La2Ni3Si4Zn (#115); r²SCAN; cell volume per atom 17 Å^3/atom
Pt2Si2Zr (#129); r²SCAN; cell volume per atom 16 Å^3/atom
AsNbSc (#62); r²SCAN; cell volume per atom 18 Å^3/atom
CeTe (Pm-3m); r²SCAN+rVV10; cell volume per atom 30 Å^3/atom; vs observed: CeTe (Fm-3m): volume = 31.95 Å³/atom (diffraction)